{"formula": "rhombohedral CaPbCdHfO6", "sg": "R3", "xc": "r²SCAN", "theoretical band gap [eV]": 1.93}
{"formula": "LiSrAs", "sg": "P63/mmc", "xc": "HSE06", "theoretical band gap [eV]": 1.90}
{"formula": "C40 TaSi2", "sg": "P6222", "experimental value": "band gap 0 eV (a metal, no gap)", "xc": "r²SCAN", "theoretical band gap [eV]": 0.00}
{"formula": "trigonal ScGaTeS2", "sg": "P-3m1", "xc": "HSE06+D3", "theoretical band gap [eV]": 1.79}
{"formula": "CdBeTe2", "sg": "Pna21", "xc": "HSE06", "theoretical band gap [eV]": 2.73}
{"formula": "orthorhombic Rb7CaSbTe3", "sg": "Immm", "xc": "HSE06", "theoretical band gap [eV]": 1.41}
{"formula": "defect pyrochlore PbTcO3", "xc": "HSE06", "theoretical band gap [eV]": 0.00}
{"formula": "orthorhombic Pb2TiO2F4", "sg": "Aea2", "xc": "HSE06", "theoretical band gap [eV]": 4.23}
{"formula": "rock-salt SrTe", "experimental value": "smallest direct gap 3.6 eV (optical spectroscopy)", "xc": "HSE06", "theoretical band gap [eV]": 2.44}
{"formula": "trigonal BaCa2Br6", "sg": "P-31m", "xc": "r2SCAN0", "theoretical band gap [eV]": 7.01}
{"formula": "tetragonal CaRh2ZnP", "sg": "P4/nmm", "xc": "r²SCAN", "theoretical band gap [eV]": 0.00}
{"formula": "GdCu18In8Ga9O36", "sg": "P-3m1", "xc": "HSE06", "theoretical band gap [eV]": 1.92}